Formula & Symmetry & System & Method & Result & measured \\
\hline
KCoO$_2$ & I$\bar{4}$2d & - & r²SCAN & heat of formation -1.5 eV per atom & - \\
Cs$_3$MoO$_3$F$_3$ & R3 & - & r²SCAN & heat of formation -2.7 eV per atom & - \\
zinc-blende MnSe & - & - & HSE06 & calculated E$_{gap}$ 3.3 eV & MnSe (F-43m): band gap 3.4 eV (film) \\
YZnPO & R-3m & - & mBJ & calculated TB-mBJ bandgap 1.89 eV & - \\
LiCa4Sb3O & I4/mcm & - & r2SCAN+rVV10 & average volume per atom 25 Å³/atom & - \\
Be$_4$Co$_3$S$_7$ & I$\bar{4}$m2 & - & r²SCAN & ρ 3.28 g/cc; decomposition energy ΔE$_d$ (compound minus competing phases) 22 meV atom⁻¹; cohesive energy 4.47 eV per atom & - \\
CsCl-type TiFe & - & - & r²SCAN & average volume per atom 13 Å³/atom & volume 13.18 Å³/atom (diffraction) \\
MnFe$_2$Se$_3$ & I$\bar{4}$m2 & - & r²SCAN & total magnetic moment per atom 0.0 μB per atom & - \\
Cr$_2$Al & I4/mmm & - & r²SCAN & maximum local magnetic moment 2.38 Bohr magnetons; μ$_{0M}$ 0.00 T; absolute value of the spin polarization at E$_F$ 0.0 %; FM stabilisation energy against the most favourable competing order -279 meV per magnetic atom & ordered moment 1.06 μB (tetragonal MoSi2 type, for Cr, 298 K, powder neutron diffraction) \\
lithiated spinel LiMnO$_2$ & - & - & r2SCAN+U & heat of formation -2.2 eV per atom & formation enthalpy -836.3 kJ/mol \\
Mn3Co13Be2Si2 & P4/mmm & - & r²SCAN & maximum local magnetic moment 3.23 Bohr magnetons; μ$_{0M}$ 1.66 T; absolute value of the spin polarization at E$_F$ 47 %; FM stabilisation energy against the most favourable competing order 11 meV per magnetic atom & - \\
YMnAsO & P4/nmm & - & r2SCAN+rVV10 & heat of formation -2.0 eV per atom & - \\
MnO & Pm$\bar{3}$n & - & r2SCAN+U & calculated E$_{gap}$ 0.8 eV & MnO (manganosite, Fm-3m): band gap 3.6 eV \\
LaCoMnO$_6$ & P312 & - & r2SCAN+U & average volume per atom 12 Å³/atom & - \\
Sr(OH)$_2$ & Pnma & - & r²SCAN & total magnetic moment per atom 0.0 μB per atom & - \\
CaYMn2Si2 & P4mm & - & r²SCAN & ρ 4.10 g/cc; decomposition energy ΔE$_d$ (compound minus competing phases) 41 meV atom⁻¹; cohesive energy 4.22 eV per atom; Fermi-level density of states 0.76 per eV per atom & - \\
MnCl & I4/mmm & - & r2SCAN+U+rVV10 & average volume per atom 22 Å³/atom & - \\
ordered MnAs$_{0.25}$P$_{0.75}$ & P$\bar{6}$m2 & - & r²SCAN & total magnetic moment per atom 0.0 μB per atom & - \\
MnTi2Cl6 & C2/c & - & r2SCAN+U & average volume per atom 24 Å³/atom & - \\
NiFeN & P4/mmm & - & r²SCAN & average volume per atom 10 Å³/atom & - \\
Cs$_3$Co$_5$Fe$_2$Se$_{10}$ & I$\bar{4}$m2 & - & r²SCAN & total magnetic moment per atom 0.0 μB per atom & - \\
V2SiO4 & Fd-3m & double counting: following, kelvin: 600 & PBEsol+DMFT at 600 K, paramagnetic & calculated paramagnetic-phase band gap from dynamical mean-field theory 2.3 eV; largest long-lived local moment along one axis in paramagnetic DMFT 2.9 Bohr magnetons; largest equal-time local moment along one axis in DMFT 2.95 Bohr magnetons & - \\
Sc$_2$Ni$_6$B & Fm$\bar{3}$m & partner: Ru(0001) & r²SCAN & r²SCAN adhesion energy per unit area on ruthenium (0001) 4.06 J m⁻²; ratio of work of adhesion to work of cohesion for the interface with Ru(0001) (DFT-r2SCAN) 0.72; specific interfacial energy in contact with ruthenium (0001) using the r2SCAN functional 0.51 J m⁻² & - \\
Ba$_2$MgO$_2$Cl$_2$ & I4/mmm & - & r²SCAN & total magnetic moment per atom 0.0 μB per atom & - \\
Li3Sb & Fm-3m & - & r²SCAN & reduction potential vs. Li 0.00 V; first-step Li extraction capacity 188 mAh/g; theoretical Li capacity of the first reduction plateau 0 mAh/g & - \\
Li$_2$HfO$_3$ & C2/c & - & r²SCAN & heat of formation -3.0 eV per atom & formation enthalpy -1774 kJ/mol, or -3.0644 eV/atom (monoclinic, 298 K) \\
Ruddlesden-Popper Ba$_2$ZrO$_4$ & - & - & HSE06 & calculated E$_{gap}$ 4.6 eV & - \\
B2 HfRu & Pm-3m & - & r²SCAN & average volume per atom 17 Å³/atom & volume 16.77 Å³/atom (diffraction) \\
MnMo$_2$Cl$_6$ & P4$_2$/mmc & - & r2SCAN+U & calculated E$_{gap}$ 2.3 eV & - \\
MnFe$_6$PtN$_2$ & I4/mmm & - & r²SCAN & average volume per atom 11 Å³/atom & - \\
LiF & P63/mmc & - & r²SCAN & total magnetic moment per atom 0.0 μB per atom & - \\
BaCrS$_2$ & P4/nmm & - & r2SCANh & average volume per atom 25 Å³/atom & - \\